| Formula | Space group | Case | Theory | Result | measured |
|---|---|---|---|---|---|
| Cu(IO3)2 | P21/m | - | r²SCAN+U+rVV10 | calculated minimum direct band gap 2.26 eV | - |
| monoclinic La₂Mo₃O₁₂ | C2/c | - | r²SCAN+U | bulk modulus K 59 GPa | - |
| orthorhombic Na₄Mn₂O₅ | Fddd | - | PBEsol+DMFT at 600 K | magnetic-ion PDOS normalized to the total DOS at the poorer DMFT gap edge (0 when the gap is absent or determined by a wide band) 61 %; DMFT average long-lived local moment per Mn atom 3.85 μB | - |
| rock-salt RbI | Fm-3m | - | r²SCAN | modulus of rigidity (G) 6 GPa; Young's modulus (Y) 14 GPa | shear modulus 5.03 GPa, Young's modulus 13 GPa (polycrystal, 298 K) |
| orthorhombic Ce₂Ru₂Pb | Cmmm | - | r²SCAN | bulk modulus K 101 GPa | - |
| triclinic Bi₄Ta₂O₁₁ | P1̄ | - | HSE06 | calculated minimum direct band gap 4.08 eV | - |
| TaZn3 | Pm-3m | (211) surface | r²SCAN | E_surf 2.26 J/m^2 | - |
| monoclinic Fe₇Si₄O₁₆ | P2₁/c | - | PBEsol+DMFT at 600 K | proportion of states on the magnetic ions at that gap's poorer edge 0.00 % | - |